{"compound": "BaNiP₂V", "space_group": "I4̄m2, #119", "system": "+2% (001) biaxial strain", "method": "DFT-PBEsol", "density of electronic states g(E) within roughly 0.2 eV on either side of the Fermi level [states/eV per atom]": 0.393, "spin polarization near EF [%]": 53.78, "max. atomic spin moment ms [Bohr magnetons]": 0.975, "spin-orbit-induced magnetic anisotropy energy (positive for an easy axis) [meV/atom]": 0.006, "MAE density (easy axis if positive) [MJ/m³]": 0.051, "orbital magnetic moment μL of the most magnetic species [Bohr magnetons]": -0.006}
{"compound": "ScZr5", "space_group": "Cm", "system": "at 2 GPa", "method": "r2SCAN-L", "density of electronic states g(E) within roughly 0.2 eV on either side of the Fermi level [states/eV per atom]": 0.768}
{"compound": "Au₃Cu₂Sn", "space_group": "Cmmm, #65", "method": "BEEF-vdW", "density of electronic states g(E) within roughly 0.2 eV on either side of the Fermi level [states/eV per atom]": 0.309}
{"compound": "GeOPb₃", "space_group": "Pm3̄m, #221", "system": "keeping the Pb₃SiO lattice", "method": "LAK", "density of electronic states g(E) within roughly 0.2 eV on either side of the Fermi level [states/eV per atom]": 0.225}
{"compound": "CrHfN", "space_group": "P4/nmm, #129", "system": "+1% uniaxial strain parallel to [001]", "method": "r2SCAN+rVV10", "density of electronic states g(E) within roughly 0.2 eV on either side of the Fermi level [states/eV per atom]": 0.471, "elastic strain energy [meV/atom]": 1.164, "uniaxial normal stress (compression negative) [GPa]": 3.690}
{"compound": "Al₂Co₅Ti₃", "space_group": "P4/mmm, #123", "system": "-1.2% (001) biaxial strain", "method": "DFT-PBEsol", "density of electronic states g(E) within roughly 0.2 eV on either side of the Fermi level [states/eV per atom]": 0.814, "spin polarization near EF [%]": -0.84, "max. atomic spin moment ms [Bohr magnetons]": 0.793, "spin-orbit-induced magnetic anisotropy energy (positive for an easy axis) [meV/atom]": -0.002, "MAE density (easy axis if positive) [MJ/m³]": -0.028, "orbital magnetic moment μL of the most magnetic species [Bohr magnetons]": 0.009}
{"compound": "As₂GeTi₄Zr₂", "space_group": "Amm2, #38", "system": "P = 3 GPa", "method": "AM05", "density of electronic states g(E) within roughly 0.2 eV on either side of the Fermi level [states/eV per atom]": 0.545}
{"compound": "GeS₃Sn", "space_group": "P3̄1m, #162", "method": "DFT (LDA)", "density of electronic states g(E) within roughly 0.2 eV on either side of the Fermi level [states/eV per atom]": 0.471}
{"compound": "BGa₂Mn₂Y₂", "space_group": "C2/m, #12", "method": "DFT-HSE06", "density of electronic states g(E) within roughly 0.2 eV on either side of the Fermi level [states/eV per atom]": 0.368}
{"compound": "In₃Rh₄Sc", "space_group": "Pmmm, #47", "method": "BLYP", "density of electronic states g(E) within roughly 0.2 eV on either side of the Fermi level [states/eV per atom]": 0.288}
{"compound": "Cr₂Ta₅V", "space_group": "I4/mmm, #139", "method": "r2SCAN+rVV10+SOC", "density of electronic states g(E) within roughly 0.2 eV on either side of the Fermi level [states/eV per atom]": 1.284}
{"compound": "Ag5Al4", "space_group": "P-1", "method": "SCAN+rVV10", "density of electronic states g(E) within roughly 0.2 eV on either side of the Fermi level [states/eV per atom]": 0.204}
{"compound": "α-O₄Sr₂V", "system": "+0.75% (001) biaxial strain", "method": "DFT-r2SCAN", "density of electronic states g(E) within roughly 0.2 eV on either side of the Fermi level [states/eV per atom]": 0.327, "spin polarization near EF [%]": 98.53, "max. atomic spin moment ms [Bohr magnetons]": 0.998, "elastic strain energy [meV/atom]": 1.145, "direction-averaged in-plane stress σip (positive for tension) [GPa]": 1.765}
{"compound": "Co₃NbSi₄", "space_group": "R3, #146", "method": "DFT-HSE06", "density of electronic states g(E) within roughly 0.2 eV on either side of the Fermi level [states/eV per atom]": 0.494}
{"compound": "V2CrFe", "space_group": "Fm-3m", "method": "AM05", "density of electronic states g(E) within roughly 0.2 eV on either side of the Fermi level [states/eV per atom]": 0.517, "mean magnitude of the group velocity on the Fermi surface [10⁵ m/s]": 2.779}
{"compound": "BiCoSbY₆", "space_group": "P6̄, #174", "system": "+2% (101̄0) biaxial strain", "method": "DFT-r2SCAN", "remark": "doubtful: the average over energy may be far from the value at the Fermi level itself, and can even change the other way", "density of electronic states g(E) within roughly 0.2 eV on either side of the Fermi level [states/eV per atom]": 1.213}
{"compound": "Mg₅Zr₃", "space_group": "I4/mmm, #139", "system": "biaxially strained by -4.5% in the (001) plane, cell otherwise fixed", "method": "LAK", "density of electronic states g(E) within roughly 0.2 eV on either side of the Fermi level [states/eV per atom]": 0.801}
{"compound": "Nb2MnIn", "space_group": "P4/mmm", "method": "DFT-PBEsol", "density of electronic states g(E) within roughly 0.2 eV on either side of the Fermi level [states/eV per atom]": 0.746, "mean magnitude of the group velocity on the Fermi surface [10⁵ m/s]": 3.464}
{"compound": "Al₂CoNi", "space_group": "Pmma, #51", "system": "-1% (010) biaxial strain", "method": "DFT-r2SCAN", "density of electronic states g(E) within roughly 0.2 eV on either side of the Fermi level [states/eV per atom]": 0.577, "elastic strain energy [meV/atom]": 1.619, "direction-averaged in-plane stress σip (positive for tension) [GPa]": -2.338}
{"compound": "CoNb₂Ru₃", "space_group": "R3̄m, #166", "system": "keeping the Nb₂Fe₃Co lattice", "method": "DFT-PBEsol", "density of electronic states g(E) within roughly 0.2 eV on either side of the Fermi level [states/eV per atom]": 0.995}
{"compound": "AgCo", "space_group": "P4/nmm, #129", "method": "DFT-HSE06", "density of electronic states g(E) within roughly 0.2 eV on either side of the Fermi level [states/eV per atom]": 0.391, "spin polarization near EF [%]": -48.05, "max. atomic spin moment ms [Bohr magnetons]": 2.112}
{"compound": "CCoMnSi₂Y₂", "space_group": "Cm, #8", "system": "-1% uniaxial strain parallel to [001]", "method": "DFT-PBEsol", "density of electronic states g(E) within roughly 0.2 eV on either side of the Fermi level [states/eV per atom]": 0.461, "elastic strain energy [meV/atom]": 0.786, "uniaxial normal stress (compression negative) [GPa]": -1.875}
{"compound": "GeLa₄Se₂Te", "space_group": "I4/mmm, #139", "system": "keeping the La₄SnTeSe₂ lattice", "method": "DFT-HSE06", "density of electronic states g(E) within roughly 0.2 eV on either side of the Fermi level [states/eV per atom]": 0.329}
{"compound": "Au₆MgTa", "space_group": "P4/mmm, #123", "system": "biaxially strained by +2.4% in the (100) plane, cell otherwise fixed", "method": "DFT-r2SCAN", "density of electronic states g(E) within roughly 0.2 eV on either side of the Fermi level [states/eV per atom]": 0.567, "elastic strain energy [meV/atom]": 16.53, "direction-averaged in-plane stress σip (positive for tension) [GPa]": 5.916}
{"compound": "LuV₂", "space_group": "P6/mmm, #191", "method": "HISS", "density of electronic states g(E) within roughly 0.2 eV on either side of the Fermi level [states/eV per atom]": 0.515, "mean magnitude of the group velocity on the Fermi surface [10⁵ m/s]": 4.689}
{"compound": "full-Heusler AlCo₂Fe", "expt.": "CoFe0.5Al0.5 (Pm-3m): ordered moment = 2.68 μB (film, 10 nm, for Fe, 300 K, XMCD sum rules)", "method": "DFT (LDA)", "density of electronic states g(E) within roughly 0.2 eV on either side of the Fermi level [states/eV per atom]": 0.397, "mean magnitude of the group velocity on the Fermi surface [10⁵ m/s]": 4.612, "spin polarization near EF [%]": 13.07, "max. atomic spin moment ms [Bohr magnetons]": 2.615}
{"compound": "W4Ru5Ag", "space_group": "C2/m", "method": "DFT (LDA)", "density of electronic states g(E) within roughly 0.2 eV on either side of the Fermi level [states/eV per atom]": 0.633}
{"compound": "Pt₂S₂Se₄Ti", "space_group": "P3̄m1, #164", "method": "TPSS", "density of electronic states g(E) within roughly 0.2 eV on either side of the Fermi level [states/eV per atom]": 0.299}
{"compound": "ZrPd2Sb", "space_group": "P63/mmc", "system": "on the lattice of ZrNi2Sb", "method": "DFT-r2SCAN", "density of electronic states g(E) within roughly 0.2 eV on either side of the Fermi level [states/eV per atom]": 0.493, "shear modulus (VRH average) [GPa]": 77.94, "polycrystalline Young's modulus (Hill) [GPa]": 215.9, "elastic stiffness coefficient c11 [GPa]": 452.9, "elastic stiffness coefficient c12 [GPa]": 329.7, "elastic stiffness coefficient c13 [GPa]": 230.6}
{"compound": "BaHg₄Sr₂", "space_group": "Immm, #71", "method": "LAK", "density of electronic states g(E) within roughly 0.2 eV on either side of the Fermi level [states/eV per atom]": 0.764}
{"compound": "Ag₂Nb₅", "space_group": "I4/mmm, #139", "system": "+2.4% (110) biaxial strain", "method": "DFT-PBEsol", "density of electronic states g(E) within roughly 0.2 eV on either side of the Fermi level [states/eV per atom]": 0.894, "elastic strain energy [meV/atom]": 12.16, "direction-averaged in-plane stress σip (positive for tension) [GPa]": 4.710}
{"compound": "MnNi₅", "space_group": "P6̄2m, #189", "method": "BLYP+SOC", "density of electronic states g(E) within roughly 0.2 eV on either side of the Fermi level [states/eV per atom]": 1.400, "max. atomic spin moment ms [Bohr magnetons]": 2.952, "maximum on-site orbital magnetic moment (absolute value) [Bohr magnetons]": 0.044}